Q: What does r²SCAN give for cubic Y2O3 (Ia-3)?
A: The atomic volume is 14.9 Å^3/atom.
Experimentally, Y2O3 (Ia-3) has a volume of 14.87 Å³/atom (diffraction).

Q: What does r²SCAN give for GaNb3N6 (Pna21)?
A: The atomic volume is 11.8 Å^3/atom.